Calculated properties

Hf$_{3}$S$_{2}$Se$_{2}$Te$_{2}$ (C2), isolated sheet, 1 layer / mBEEF / calculated E$_{g}$ 0.70 eV
C2 Cr1 Nb2 W1(110) surface (P4mm), 11.1 Å thick film / HISS / calculated E$_{g}$ 0.00 eV
BaCuMnSe$_{3}$ (Cmcm), (110) surface plane, 3.8 Å film / optB88-vdW / calculated E$_{g}$ 0.17 eV
Hf$_{2}$ZrCoCu$_{2}$Al$_{3}$ (Amm2), (010) surface plane, 11.1 Å film / HSE06 / calculated E$_{g}$ 0.00 eV
ordered In$_{3}$Se$_{0.5}$S$_{0.5}$ (P2/m) / HSE06 / calculated E$_{g}$ 0.00 eV
Cu$_{2}$ZnO$_{3}$ (Pmmn), (100) surface plane, 5.9 Å film / HSE06 / calculated E$_{g}$ 0.00 eV
ZrSe$_{2}$I$_{2}$ (C2/m) / HSE03+SOC / calculated E$_{g}$ 1.65 eV
ScVO3 (Pnma) / HSE06 / calculated E$_{g}$ 2.41 eV
Cs$_{2}$RuO$_{2}$Cl$_{4}$ (I4/mmm), (100) surface plane, 3.6 Å film / PBEsol / calculated E$_{g}$ 1.41 eV
Sc$_{4}$AuGa$_{3}$ (P4/mmm), (110) surface plane, 9.4 Å film / r2SCAN / calculated E$_{g}$ 0.00 eV
IrAl3 (P63/mmc), (0001) surface, 11.6 Å film / r2SCAN / calculated E$_{g}$ 0.00 eV
TaZn8 (I4/mmm), (100) surface, 16.3 Å film / HSE06 / calculated E$_{g}$ 0.00 eV
HfZrS$_{2}$Se$_{2}$ (Pm) / HISS / calculated E$_{g}$ 1.69 eV
Ca$_{2}$Pt$_{2}$SiGe$_{5}$ (Amm2) / PBEsol / calculated E$_{g}$ 0.00 eV
MgV2Se4 (C2/m), (010) surface, 5.1 Å film / PBEsol / calculated E$_{g}$ 0.00 eV
Hf$_{2}$CuGe (P2$_{1}$/m), (010) surface plane, 5.6 Å film / PBEsol / calculated E$_{g}$ 0.00 eV
LaZnAl (Pnma), (001) surface plane, 11.2 Å film / HSE06 / calculated E$_{g}$ 0.00 eV
MnBiO4 (Cmmm), (010) surface, 10.1 Å film / PBEsol / calculated E$_{g}$ 0.00 eV
Mg$_{7}$In$_{2}$ (P-31m) / HSE06 / calculated E$_{g}$ 0.00 eV
AsP (P2$_{1}$/m) / rVV10 / calculated E$_{g}$ 0.00 eV; vs observed: AsP (alloy, Cmce): band gap 0.23 eV (FTIR absorption)
Mg3Y4Bi (R-3m), (11-20) surface, 8.0 Å film / PBEsol / calculated E$_{g}$ 0.00 eV
TaMo (Pmmm), (001) surface plane, 11.4 Å film / HSE06 / calculated E$_{g}$ 0.00 eV
HfZrBi (I4mm), (110) surface plane, 7.9 Å film / HISS / calculated E$_{g}$ 0.00 eV
BaPt$_{4}$B$_{4}$ (I4/m), (001) surface plane, 5.3 Å film / HISS / calculated E$_{g}$ 0.00 eV